Simulation summary

Compound, Space group, System, Functional, Remark, Ionization energy [eV], expt.
SnSSe, C2/c, "free-standing 2D crystal, 3 monolayers", HSE06+D3, -, 6.85, -
ordered Hg0.25Zn0.75S, P3m1, "(11-20) surface plane, thickness t = 5.8 Å", HISS, -, 7.03, -
sodium thallium bromide Na2Tl3Br5, -, "(100) slab, approximately 13 Å thick, indexed in the unit cell of the ordered structure", DFT-LDA, -, 5.84, -
gallium aluminum arsenide Ga2AlAs3, C2, "(100) surface plane, thickness t = 18.0 Å", r2SCAN meta-GGA, -, 5.29, -
Mn2CuAs2O8, P-1, "(001) surface plane, thickness t = 12.3 Å", r2SCAN meta-GGA, -, 5.83, -
ordered In0.5Ga0.5Se, Pmm2, "free-standing 2D crystal, 2 monolayers", r2SCAN+D3(BJ), -, 5.80, -
Ba2HfS2Se2, I4/mmm, "(100) surface plane, thickness t = 12.3 Å", r2SCAN+rVV10, -, 4.56, -
rubidium strontium antimonide RbSrSb, P4/nmm, "(100) surface plane, thickness t = 14.0 Å", TASK, -, 3.04, -
KTlCdSnTe4, I222, "(010) surface plane, thickness t = 12.6 Å", HISS, -, 6.28, -
Hg4ZnSe2Te3, R3m, "(11-20) surface plane, thickness t = 6.6 Å", HSE06 hybrid DFT, -, 5.55, -
BaAlSnH, P3m1, "(11-20) surface, 9.1 Å film", r2SCAN+rVV10, -, 3.98, -
SnPtSSe3, Cm, "sheet, 2 layers", DFT-LDA, doubtful, 5.85, -
calcium tin fluoride CaSnF6, Fm-3m, "(001) surface plane, thickness t = 4.2 Å", HSE06 hybrid DFT, -, 10.58, -
Ga2AlBAs4, Cm, "(010) surface plane, thickness t = 5.7 Å", HSE06 hybrid DFT, -, 5.50, -
Na3LiWO5, P-1, "(001) surface, 14.1 Å film", r2SCAN meta-GGA, -, 4.97, -
HgC4N2H4Br2, C2/m, "(100) surface, 6.0 Å film", DFT (PBEsol), -, 5.75, -
lanthanum yttrium scandium oxide La2YScO6, P21/c, "(010) surface plane, thickness t = 5.9 Å", r2SCAN meta-GGA, -, 5.48, -
tetragonal scheelite bismuth vanadate, -, "(101) surface plane, thickness t = 14.0 Å", PBEsol+U, -, 5.97, -
NpSeO5, P21/m, "free-standing 2D crystal, 1-layer-thick film", r2SCAN+D3(BJ), -, 6.69, -
Bi2Ge2O7, C2/m, "(110) surface plane, thickness t = 17.0 Å", DFT (PBEsol), -, 6.24, -
gold copper fluoride AuCuF6, P21/c, "(010) surface plane, thickness t = 5.5 Å", r2SCAN meta-GGA, -, 9.04, -
ordered HgS0.5Te0.5, I-42d, "(110) surface plane, thickness t = 4.4 Å", DFT (PBEsol), -, 5.24, -
double perovskite calcium magnesium tungstate, -, "(010) surface plane, thickness t = 5.6 Å", HSE06 hybrid DFT, -, 5.96, -
K2Hg2AsSb, P3m1, "(11-20) surface, 7.0 Å film", DFT (PBEsol), -, 3.92, -
Sr3SiO, Pnma, "(100) surface plane, thickness t = 3.5 Å", HSE06 hybrid DFT, -, 2.65, -
HfS2, Fd-3m, "(001) surface, 10.2 Å film", DFT (PBEsol), -, 5.85, -
PbGeI4, C2/m, "free-standing 2D crystal, 1-layer-thick film", r2SCAN+rVV10, -, 6.33, -
cesium zinc iodide CsZnI3, C2/m, "(110) surface plane, thickness t = 8.2 Å", HSEsol, -, 6.70, -
In3SeF7, P3m1, "free-standing 2D crystal, 2 monolayers", HSE06+D3, doubtful, 8.02, -
strontium titanate, R-3, "(10-11) surface plane, thickness t = 8.9 Å", r2SCAN+D3(BJ), -, 4.76, "SrTiO3 (cubic perovskite, Pm-3m): ionisation energy = 7.5 eV ((001) face, photoelectron spectroscopy)"
CsMgBi, P4/nmm, "(100) surface, 12.5 Å film", HSE12s, -, 3.42, -
zinc diphosphide, Pna21, "(100) surface plane, thickness t = 4.6 Å", HSE06 hybrid DFT, -, 5.39, -